Calculated properties

DFT (LDA) run on Li₂AuSb (F4̄3m), -0.75% [110] uniaxial strain finished: volume = 16.9 Å³/atom; vs experimental value: unstrained Li2AuSb (F-43m): volume = 16.71 Å³/atom (diffraction)
DFT-PBEsol run on ScAg₅ (C2/m) finished: volume = 17.3 Å³/atom